Simulation summary

Task: estimate the r2SCAN+D3 result for Sr(N<sub>3</sub>)<sub>2</sub> [Fddd].
Answer: formation energy -0.27 eV/atom
Experimentally, it has a formation enthalpy of 1.7 kcal/mol.

Task: estimate the vdW-DF2 result for NaCl-type LaSe.
Answer: formation energy -1.99 eV/atom
In the lab, it shows a formation enthalpy of -398.5 kJ/mol (298.15 K, derived from measured atomisation enthalpy, Knudsen effusion mass spectrometry).

Q: What does optB88-vdW give for tetragonal CsO<sub>2</sub> [I4/mmm]?
A: The formation energy is -1.08 eV/atom.
Experiment gives it a formation enthalpy of -286 kJ/mol (298 K).

Task: estimate the revPBE result for Cs<sub>2</sub>CdGe<sub>3</sub>Se<sub>8</sub> [P2<sub>1</sub>2<sub>1</sub>2<sub>1</sub>] (remark: it relaxed far from the starting structure).
Answer: formation energy -0.64 eV/atom

Q: What does HSE06 give for luberoite (Pt<sub>5</sub>Se<sub>4</sub>)?
A: The formation energy is -0.43 eV/atom.
When it is measured, the formation enthalpy is -63.4 kcal/mol (298 K).

Q: What does B3LYP give for Ta<sub>4</sub>AlC<sub>3</sub> MAX phase?
A: The formation energy is -0.54 eV/atom.

Q: What does BEEF-vdW, with its ensemble's spread give for AlB2-type HfB2 [P6/mmm]?
A: The formation energy is -1.01 eV/atom.
In experiments on it, the formation enthalpy is -326.4 kJ/mol.

Q: What does B3LYP give for L21 Co<sub>2</sub>MnSi?
A: The formation energy is -0.27 eV/atom.
In the lab, Co2MnSi (Fm-3m) shows a formation enthalpy of -169 kJ/mol (at 298 K, by direct synthesis calorimetry).

Task: estimate the r2SCAN+D3 result for Heusler Rh<sub>2</sub>MnSn [Fm-3m].
Answer: formation energy -0.62 eV/atom

Task: estimate the vdW-DF2 result for Ti<sub>2</sub>InC MAX phase.
Answer: formation energy -0.54 eV/atom

Q: What does r2SCAN-L give for ZrI<sub>3</sub> [Pmmn]?
A: The formation energy is -1.08 eV/atom.
In the lab, ZrI3 (phase not stated) shows a formation enthalpy of -397.48 kJ/mol, or -1.0299 eV/atom (298 K).

Q: What does revPBE give for orthorhombic PbBr<sub>2</sub>?
A: The formation energy is -0.96 eV/atom.
Experimentally, it has a formation enthalpy of -0.9628 eV/atom (standard enthalpy quoted from a thermochemical table).

Q: What does vdW-DF-cx give for Na<sub>2</sub>In<sub>2</sub>GeSe<sub>6</sub> [Cc]?
A: The formation energy is -0.65 eV/atom.

Task: estimate the HSE06, corrected for spin-orbit coupling result for antiferroelectric orthorhombic PbHfO<sub>3</sub>.
Answer: formation energy -2.50 eV/atom

Task: estimate the BEEF-vdW, with its ensemble's spread result for VCl3 [R-3].
Answer: formation energy -1.40 eV/atom
When it is measured, the formation enthalpy is -581 kJ/mol (BiI3 type).

Task: estimate the r2SCAN+U result for Ba<sub>3</sub>Cr<sub>2</sub>O<sub>8</sub> [R-3m].
Answer: formation energy -2.69 eV/atom